First-principles data

Be2SSe (space group I-42d, no. 122), (100) plane strained biaxially by -3%, remaining dimensions unchanged by TASK (remark: doubtful) → electron band mass 0.34 m_e
ZnGeAs2 (zinc germanium arsenide) (space group P-4m2, no. 115) by PBEsol → ΔEf -0.1 eV atom⁻¹; vs observed: ZnGeAs2 (I-42d): formation enthalpy = -73.2 kJ/mol
Rb2Al2BiAsH2 (space group Pm, no. 6), [010] axis strained uniaxially by -0.8% by PBEsol (remark: doubtful) → reciprocal of the direction-averaged inverse hole effective mass 0.239 m_e
C16H4F6P2Se2 (space group P-1, no. 2) by PET-OMAD-S+D3(BJ) (machine-learned potential) (remark: doubtful: it relaxed to a cell whose proportions differ from the given one's by over 8%) → average volume per atom 12 A^3/atom
Sc4In3N7 (space group I4/mmm, no. 139), 57% unlike-species pairs, I4/mmm ordering by PET-OMat-S+D3(BJ) (machine-learned potential) → bulk elastic modulus 186 GPa
Cu2InGaO4 (space group R-3m) by r2SCAN → electron band mass 0.52 m_e
Pt5AgSe (space group P4/mmm, no. 123) by SevenNet-0 (machine-learned potential) → stiffness matrix element C44 23.55 GPa, ν_VRH 0.417, isotropic aggregate VP 3.694 km s⁻¹, transverse elastic wave velocity in the polycrystal 1.395 km s⁻¹, θD from elastic constants 184.0 K
HfMnCoSn (space group F-43m, no. 216), constrained to the TiMnCoSn lattice by PBEsol → magnetic moment 0.0 μ_B/atom
MgCdSi2As4 (space group Fmm2, no. 42) by PBEsol → average volume per atom 24 A^3/atom
Fe5Co3PtNi (space group P4mm, no. 99), [110] axis strained uniaxially by -0.5% by MACE-MPA-0 (machine-learned potential) (remark: doubtful: it relaxed to a cell whose proportions differ from the given one's by over 8%) → average volume per atom 12 A^3/atom
Sc2Pd3ZnSi4 (space group P-4m2) by MACE-MPA-0 (machine-learned potential) → average volume per atom 16 A^3/atom
DyTi2InGa3 (space group Fmm2, no. 42) by PBEsol+DMFT → maximum dynamically screened moment of a d shell in the paramagnetic state 0.315 μB, highest instantaneous on-site magnetic moment of the d electrons 1.670 μB, quasiparticle mass renormalization 1.216
NiRh2Al3 (space group P-3m1, no. 164) by WC (remark: doubtful: it includes the strain energy of another functional's geometry) → ΔEf -0.9 eV atom⁻¹
Sr2PtAg (space group R3m, no. 160) by PBEsol → average volume per atom 34 A^3/atom
ZnAl2SnO6 (space group R3, no. 146), 46% unlike-species pairs, R3 ordering by HSE06 → average volume per atom 10 A^3/atom
Ir3Rh3Pt2Al8 (space group C2/m, no. 12) by r2SCAN+SOC (remark: doubtful: it includes the strain energy of another functional's geometry) → ΔEf -1.0 eV atom⁻¹
Mn4CoPd15 (space group P4/mmm, no. 123) by MACE-MPA-0 (machine-learned potential) → lowest zone-center optical phonon frequency (negative if imaginary) 45.76 cm^-1
Ti2InTe4 (space group P2/m), on the lattice of Zr2InTe4 by HSE06 → θD from elastic constants 165.3 K
Ga2Te5 (digallium pentatelluride) (space group I4/m, no. 87), strained +2.25% in shear between [001] and [100] by HSE06 → calculated minimum direct band gap 1.686 eV, energy difference ΔE with respect to the unstrained lattice -0.096 meV atom⁻¹, shear stress σs 0.322 GPa; vs observed: Ga2Te5 (I4/m): smallest direct gap = 1.36 eV (film, optical absorption corrected for scattering)
COTe (space group R3m), -1% uniaxial strain along [11-20] by rVV10 (remark: doubtful: the differences between the cells may be largely numerical noise or rounding) → lowest zone-center optical phonon frequency (negative if imaginary) 80.30 cm^-1
HgMg4S5 (space group I-4, no. 82) by HSE06 → calculated electronic band gap 3.5 eV
In6WO12 (space group R-3, no. 148), -1.5% biaxial strain parallel to (11-20) by PBEsol → energy difference ΔE with respect to the unstrained lattice 4.675 meV atom⁻¹, average in-plane normal stress (+ tensile, − compressive) -3.818 GPa
C6H3F3 (space group C2/c, no. 15), at 1.5 GPa by r2SCAN+D3(BJ) → average volume per atom 10 A^3/atom; vs observed: C6H3F3 (C2/c) at ambient pressure: volume = 11.65 Å³/atom (233 K, diffraction)
ScZrP2 (space group R-3m, no. 166), [0001] axis strained uniaxially by -2.4% by PET-MAD-S 1.6 (machine-learned potential) → energy difference ΔE with respect to the unstrained lattice 4.200 meV atom⁻¹, uniaxial normal stress (compression negative) -2.890 GPa
Se (space group Pm-3m) by HSE03 → calculated electronic band gap 0.0 eV; vs observed: Se (grey (trigonal), P3121): band gap = 1.8 eV
Nb7Si (space group I4/mmm, no. 139) by PBEsol → ΔEf -0.1 eV atom⁻¹
V6WPd (space group I4/mmm, no. 139) by r2SCAN+D3(BJ)-ATM → electronic DOS in a window of about ±0.2 eV centered on the Fermi energy 0.759 states/eV per atom
Zr6IrSb2 (space group P-62m, no. 189), (0001) plane strained biaxially by +2.4%, remaining dimensions unchanged by MS-PBEl → electronic DOS in a window of about ±0.2 eV centered on the Fermi energy 0.696 states/eV per atom
Ga2AlB2P5 (space group R3m, no. 160), 29% unlike-species pairs, R3m ordering by PBEsol → calculated electronic band gap 0.6 eV
hcp cadmium, at 4.5 GPa by WC → calculated electronic band gap 0.0 eV; vs observed: Cd (P63/mmc) at ambient pressure: band gap = 0 eV (a metal, no gap)
SiO2 (silica) (space group Ia-3d, no. 230), (111) plane strained biaxially by +1.5%, remaining dimensions unchanged by PBEsol (remark: without LO-TO splitting) → ω_max(Γ) 1166 cm^-1; vs observed: unstrained SiO2 (P42/mnm): highest zone-centre phonon = 966.2 cm⁻¹ (Raman)
Sr2NiTaO6 (space group Fm-3m, no. 225), treated as non-magnetic by MS-PBEl → average volume per atom 12 A^3/atom